Computed values

We ran rVV10 on MoF3 (space group No. 12) and found that its ω_max(Γ) of the simulation cell is 646.5 cm-1.

When ordered ZnSe0.5Te0.5 (space group No. 156) is calculated with HSE06 (remark: without LO-TO splitting), the highest optical phonon frequency at Γ is 231 cm-1.

As measured, unstrained CuTlTe2 (phase not stated) has a band gap of 0.9 eV. We ran PBEsol on CuTlTe2 (space group No. 122) (-1.5% biaxial strain parallel to (001), zero out-of-plane strain) and found that its calculated energy band gap is 0.00 eV.

When TiPdNiSi (space group No. 216) is calculated with LDA (VWN), the D(E) averaged from about 0.2 eV below to about 0.2 eV above EF is 0.645 states/eV per atom and the Fermi velocity averaged over the Fermi surface is 3.087 10⁵ m/s.

We ran MACE-MPA-0 (machine-learned potential) on TaAlW6 (space group No. 123) and found that its G_Hill is 98.11 GPa, its polycrystalline Young's modulus (Hill) is 264.7 GPa, its elastic tensor component C11 is 433.4 GPa, its elastic tensor component C12 is 227.6 GPa, its elastic tensor component C13 is 224.1 GPa and its elastic tensor component C33 is 412.6 GPa.

We ran MACE-MPA-0 (machine-learned potential) on In2GeO (space group No. 122) and found that its lowest zone-centre optic mode frequency (negative when imaginary) is -32.95 cm-1.

When Ba2GeS4 (space group Ama2) (on the lattice of Ba2SiS4) is calculated with DD-r²SCANH, the calculated minimum direct band gap is 4.625 eV.

As measured, AgGaO2 (Pna21) has a volume of 13.59 Å³/atom (293 K, diffraction). We ran LDA on 3R-AgGaO2 and found that its atomic volume is 11.7 Å^3/atom.

As measured, unstrained TiS2 (P-3m1) has a volume of 19.14 Å³/atom (diffraction). We ran vdW-DF3-opt1 on 1T-TiS2 (space group No. 164) (uniaxial [11-20] strain of +1%) and found that its atomic volume is 18.5 Å^3/atom.

When KLi2VO4 (space group No. 121) is calculated with HSE06, the ΔEf is -2.33 eV per atom.

When Mg2Sc2N2SO (space group No. 139) is calculated with r²SCAN+D3(BJ)-ATM (remark: doubtful), the mean clamped-ion dielectric constant is 6.976 and the zero-frequency electronic refractive index (directional average) is 2.641.

We ran SevenNet-0 (machine-learned potential) on Ag8TeF6 (space group No. 148) and found that its ΔEf is -0.85 eV per atom.